Simulation summary

With DFT (r2SCAN), we obtain for Mn2LiSbO6 (P312, trigonal) a formation enthalpy of -1.93 eV/atom.

Calculations on rubidium acetylide (P-62m, hexagonal) with DFT (r2SCAN) yield a formation enthalpy of 0.19 eV/atom.

With DFT (r2SCAN), we obtain for Ca8YFe (P-3m1) a formation enthalpy of 0.01 eV/atom.

With DFT (r2SCAN), we obtain for LaCoN3 (C2/m) a formation enthalpy of -0.61 eV/atom.

Calculations on MoAgNaF6 (P-31c, trigonal) with r2SCAN+U yield a formation enthalpy of -2.46 eV/atom.

With r2SCANh, we obtain for KSH (P21/m) a formation enthalpy of -0.92 eV/atom. When KSH (R-3m) is measured, the formation enthalpy is -264.3 kJ/mol (298.15 K).

With hybrid DFT (HSE06), we obtain for lithium fluoride (R3m, rhombohedral) a formation enthalpy of -3.04 eV/atom. Experiment gives LiF (Fm-3m) a formation enthalpy of -145.6 kcal/mol, or -3.157 eV/atom (from solid metal and gaseous halogen).

With r2SCAN+U+rVV10, we obtain for iron fluorosulfate (C2/c, monoclinic) a formation enthalpy of -1.79 eV/atom.

Calculations on CrSbO4 (Cmmm) with DFT (r2SCAN) yield a formation enthalpy of -1.94 eV/atom.

Calculations on BiAgCs2F11 (P1, triclinic) with r2SCAN+rVV10 yield a formation enthalpy of -2.06 eV/atom.

With DFT (r2SCAN), we obtain for AlZnNi2 (P4/mmm, tetragonal) a formation enthalpy of -0.46 eV/atom.

With r2SCAN+rVV10, we obtain for SrCaS2 (P4/mmm) a formation enthalpy of -2.46 eV/atom.

Calculations on BaAg2Ge2 (I4/mmm) with DFT (r2SCAN) yield a formation enthalpy of -0.36 eV/atom.

With DFT (r2SCAN), we obtain for Ga3AgIr2Th3 (P-62m, hexagonal) a formation enthalpy of -0.80 eV/atom.

Calculations on SrLaO2F (P3m1) with hybrid DFT (HSE06) yield a formation enthalpy of -3.47 eV/atom.

Calculations on tribarium tungstate (P-1, triclinic) with DFT (r2SCAN) yield a formation enthalpy of -2.91 eV/atom.

Calculations on potassium thioantimonate (I-43m, cubic) with DFT (r2SCAN) yield a formation enthalpy of -1.07 eV/atom.

With DFT (r2SCAN), we obtain for BaCaMn2O6 (P31c) a formation enthalpy of -2.55 eV/atom.

Calculations on Li2CO3 (C2) with DFT (r2SCAN) yield a formation enthalpy of -1.97 eV/atom. In the lab, Li2CO3 (C2/c) shows a formation enthalpy of -1200 kJ/mol (thermochemical compilation).

With DFT (r2SCAN), we obtain for ReW3B4 (Imm2, orthorhombic) (NM calculation) a formation enthalpy of -0.29 eV/atom.

Calculations on BiAuCaCs2 (P4/nmm, tetragonal) with DFT-PBE yield a formation enthalpy of -0.55 eV/atom.

Calculations on layered perovskite strontium orthotitanate with DFT (r2SCAN) yield a formation enthalpy of -3.35 eV/atom. In the lab, it shows a formation enthalpy of -2288 kJ/mol (298 K, Kubaschewski's thermochemical tables).

With DFT (r2SCAN), we obtain for Cs2CuO2 (I4/mmm) a formation enthalpy of -1.12 eV/atom.

With DFT-PBE, we obtain for NbEuN2 (R-3m, rhombohedral) a formation enthalpy of -1.17 eV/atom.

Calculations on CaIr3Ge2 (Imma) with DFT (r2SCAN) yield a formation enthalpy of -0.56 eV/atom.

With DFT (r2SCAN), we obtain for tetragonal cesium superoxide a formation enthalpy of -0.93 eV/atom. Experiment gives it a formation enthalpy of -68.4 kcal/mol (298 K).

Calculations on La2PdH3O2 (C2/m) with DFT (r2SCAN) yield a formation enthalpy of -1.88 eV/atom.

With DFT (r2SCAN), we obtain for ZrSiB (P63/mmc, hexagonal) a formation enthalpy of -0.56 eV/atom.

With DFT-PBEsol, we obtain for HfLa3Sb5 (P63/mcm, hexagonal) a formation enthalpy of -1.07 eV/atom.

With DFT (r2SCAN), we obtain for Sn5Au4 (P63/mmc, hexagonal) a formation enthalpy of -0.10 eV/atom.

With r2SCAN+rVV10, we obtain for In2BaGeS6 (P1, triclinic) a formation enthalpy of -1.05 eV/atom.

Calculations on PrSn (Pm-3m) with DFT-PBE yield a formation enthalpy of -0.58 eV/atom.